Crystal; Space group; measured; Theory; Theoretical band gap [eV]
orthorhombic PdNbTe5; Cmcm; -; vdW-DF-cx; 0.00
tetragonal RhLiGe4; I4/mcm; -; r2SCAN+rVV10; 0.00
tetragonal NiBi2O6; P42/mnm; -; HSE06; 0.43
ordered inverse spinel TiMg2O4; -; -; HSE06; 5.23
Ge(SeO3)2; P21/c; band gap 5.27 eV (powder, optical diffuse reflectance); r2SCAN+D4; 4.84
CuMg14AlO16; Pmmm; -; DD-r2SCANH with spin-orbit coupling; 4.50
tetragonal GaTcSi; I4/mmm; -; r²SCAN; 0.00
monoclinic Ni4Co3Hf2; C2; -; r²SCAN; 0.00
rhombohedral In2ZnGeO6; R3; -; HSE06; 3.22
cubic In26TlP27; F-43m; -; DD-r2SCANH with spin-orbit coupling; 1.44
LaOBr; P4/nmm; band gap 5.35 eV (powder, diffuse reflectance); HSE06; 5.49
tetragonal Cu27Se20; P-4; -; r2SCAN+rVV10; 0.00